First-principles data

compound, symmetry, system, experiment, functional, remark, magnetic moment [μB per atom]
Co₂Ir₃W, -, "(110)-oriented slab, ~8 Å thick, indexed on the ordered crystal's axes, outermost Co replaced by Cu", -, HISS, "doubtful: the run may have ended in a false, metastable or unconverged electronic or spin state", 0.63
AgCo (10-10), "P-3m1, trigonal", 9.3 Å thick film, -, HSE06, -, 1.00
Zn₃Ni₄Mn₂ (001), "C2/m, monoclinic", 14.7 Å thick film, -, AM05, -, 0.81
BiRuPb₂O₆ (001), "P2₁/c, monoclinic", 8.3 Å thick film, -, LDA, not the ground state, 0.24
MgCe2Cu2, P4/mbm, -, -, r²SCAN, -, 0.45
Mn₂YSi₂ (100), "I4/mmm, tetragonal", 5.8 Å thick film, -, vdW-DF-C09, -, 0.78
Ni₂PtCo (100), "I4/mmm, tetragonal", 3.6 Å thick film, -, optB88-vdW, -, 0.95
IrFeB (010), "Fdd2, orthorhombic", 9.7 Å thick film, -, PBEsol, -, 0.84
Co3B, Pnma, -, "saturation moment per atom = 0.84 μB (Fe3C type, bulk magnetic measurements)", SCAN+rVV10, -, 1.04
BiFeSbF₈, "Cm, monoclinic", -, -, r²SCAN, -, 0.36
InPd₂Tb₂, "P4/mbm, tetragonal", -, "saturation moment per atom = 3.82 μB (in a saturating field, 2 K, magnetisation up to 14 T along the easy c axis)", r²SCAN, -, 2.44
BiCo₂O₆ (11-20), "P-31m, trigonal", 9.7 Å thick film, -, LDA, -, 0.25